First-principles data

ferric oxide (Fe₂O₃) (#1) by r2SCAN+U → bulk modulus 176 GPa [observed: Fe2O3 (haematite, R-3c): bulk modulus 222 GPa (298 K, isothermal, K' fixed at 4.53, X-ray diffraction)]
CuRh2O4 (I41/amd) by r2SCAN+U → bulk modulus 172 GPa
LaYH₄ (#166) by r2SCAN → bulk modulus 73 GPa
V₆Fe₃B (#63) by r2SCAN → bulk modulus 160 GPa
magnesium metasilicate (MgSiO₃) (#62) by r2SCAN → bulk modulus 139 GPa [observed: MgSiO3 (perovskite, Pnma): bulk modulus 266 GPa (300 K)]
NiFeSe₄ (#10) by r2SCAN → bulk modulus 90 GPa
Fe₈CoRuRh₆ (#221) by r2SCAN → bulk modulus 213 GPa
CdFe₂OTe₃ (#26) by r2SCAN → bulk modulus 25 GPa
TiCrPt6 (P63/mmc) by r2SCAN → bulk modulus 247 GPa
YMgIr₂BeZn (#8) by r2SCAN → bulk modulus 143 GPa
Zn₅FeScO₈ (#160) by r2SCAN+U → bulk modulus 162 GPa
CaAuSb (#194) by r2SCAN+rVV10 → bulk modulus 61 GPa
ScOs₂Sb (#225) by r2SCAN → bulk modulus 222 GPa
CaCoGe (P4/nmm) by r2SCAN → bulk modulus 65 GPa
AgCu₂SbS₄ (#121) by r2SCAN → bulk modulus 69 GPa
Y₄N₂SeS₂ (#12) by r2SCAN → bulk modulus 80 GPa
Li2BeGeO4 (Pc) by r2SCAN+rVV10 → bulk modulus 111 GPa
NiTe2O5 (Pnma) by r2SCAN+U → bulk modulus 57 GPa
CuHgSbSe3 (P213) by r2SCAN+rVV10 → bulk modulus 21 GPa
VNiSb (#62) by r2SCAN → bulk modulus 116 GPa
iron mononitride (FeN) (#216) by r2SCAN → bulk modulus 168 GPa [observed: FeN (P63/mmc): bulk modulus 185 GPa (single crystal, single-crystal synchrotron XRD in a diamond anvil cell)]
Ta₃Fe₆ZnGeSb (#44) by r2SCAN → bulk modulus 166 GPa
Sc₂TaOs₅B₂ (#127) by r2SCAN → bulk modulus 272 GPa
Fe₂AlVO₆ (#1) by r2SCAN+U → bulk modulus 195 GPa